{"formula": "Ca3N2", "sg": "P-3m1", "xc": "HSE06", "remark": "without LO-TO splitting", "highest optical phonon frequency at Γ [cm-1]": 425}
{"formula": "ReB2", "sg": "R-3m", "experimental value": "ReB2 (P63/mmc): volume 9.08 Å³/atom (diffraction)", "xc": "PET-OMAD-S (machine-learned potential)", "mean atomic volume [Å³ per atom]": 8.8}
{"formula": "NiWO4", "sg": "P2/c", "case": "-1% biaxial strain in the (001) plane", "xc": "HSE06", "remark": "not the ground state", "lowest Γ-point phonon frequency excluding acoustic modes (imaginary reported as negative) [cm-1]": 96.92}
{"formula": "CsI2", "sg": "C2/m", "case": "under +6.75% shear between [010] and [100]", "xc": "HSE06", "calculated energy gap [eV]": 2.62}
{"formula": "Li2SrSe2", "sg": "P-3m1", "xc": "TASK", "m_e* [m_0]": 0.63}
{"formula": "Tl2VF6", "sg": "Fm-3m", "case": "+1.6% strain applied along the [111] axis", "xc": "sX-LDA", "total magnetic moment per atom [Bohr magnetons per atom]": 0.11}
{"formula": "SnSi5", "sg": "I-4m2", "xc": "LDA", "remark": "doubtful: the gap is so narrow that the bands may be inverted", "harmonic mean of the directional hole effective masses [m_0]": 0.179}
{"formula": "K4SnPbSe2Te2", "sg": "Pm", "xc": "r²SCAN", "volumetric mass density [g/cm³]": 3.674, "nearest-neighbor distance averaged over all atoms [Å]": 2.967, "unit cell dimension a [Å]": 9.303, "cell parameter along the b axis [Å]": 4.525, "lattice parameter c [Å]": 9.855, "angle between the a and c axes of the conventional cell [degrees]": 102.7}
{"formula": "TiIrPtNi", "sg": "Pmmm", "xc": "MACE-MPA-0 (machine-learned potential)", "heat of formation [eV/atom]": -0.72}
{"formula": "PNO", "sg": "P3_2", "experimental value": "PNO (alloy, I-42d): formation enthalpy -371.7 kJ/mol, or -1.284 eV/atom (298 K, high-temperature solution calorimetry in sodium molybdate melt)", "xc": "TM", "heat of formation [eV/atom]": -1.15}
{"formula": "MgZnPoTe", "sg": "Cc", "xc": "r²SCAN", "mean distance between the polonium site and the 4 closest atoms [Å]": 2.808}
{"formula": "Pd5Ag2Cu", "sg": "I4/mmm", "xc": "r2SCAN+SOC", "remark": "doubtful", "DOS within ~0.2 eV of E_F [states/eV per atom]": 0.661}
{"formula": "CaMgW2O8", "sg": "I-4", "xc": "HSE06", "remark": "doubtful: it includes the strain energy of another functional's geometry", "CaWO4–MgWO4 mixing energy (I41/a endmembers as reference) [meV/atom]": 18.20}
{"formula": "Bi2H2ClI3", "sg": "P3m1", "xc": "r2SCAN+D3(BJ)", "remark": "without LO-TO splitting", "highest optical phonon frequency at Γ [cm-1]": 796}
{"formula": "TaSi4GeC4", "sg": "Cm", "xc": "optB88-vdW", "DOS within ~0.2 eV of E_F [states/eV per atom]": 0.282}
{"formula": "Ti3TaC", "sg": "Pm-3m", "xc": "GGA-PBEsol", "DOS within ~0.2 eV of E_F [states/eV per atom]": 0.969}
{"formula": "Pb2ZnSnTe4", "sg": "R-3m", "case": "on the lattice of Pb2CdSnTe4", "xc": "SCAN", "DOS within ~0.2 eV of E_F [states/eV per atom]": 0.039}
{"formula": "LaScPt2Zn", "sg": "I-4m2", "xc": "HSEsol", "B_0 [GPa]": 113}
{"formula": "Hf2H4Se3S", "sg": "Cm", "xc": "HSE06+D3(BJ)", "B_0 [GPa]": 20}
{"formula": "monoclinic As2Te3", "case": "-3% strain applied along the [001] axis", "xc": "r2SCAN+D3(BJ)", "energy difference ΔE with respect to the unstrained lattice [meV/atom]": 3.106, "uniaxial tensile stress (negative in compression) [GPa]": -1.137}
{"formula": "GaAl2N3", "sg": "P4/nmm", "case": "+2.4% biaxial strain in the (110) plane", "xc": "r²SCAN", "mean atomic volume [Å³ per atom]": 8.9}
{"formula": "KTlCu4Nb2S8", "sg": "Pm", "case": "+1% biaxial strain in the (100) plane", "xc": "r²SCAN", "maximum first-shell bond length around niobium [Å]": 2.333, "strain perpendicular to the (100) plane [%]": -0.340}
{"formula": "BaCa2SiO5", "sg": "P-42m", "xc": "rigid-ion Morse (force field)", "maximum zone-centre vibrational frequency of the computational cell [cm-1]": 915.5}
{"formula": "In4GaAsSb4", "sg": "R3m", "case": "at 4.5 GPa", "xc": "HISS", "remark": "doubtful", "calculated energy gap [eV]": 0.47}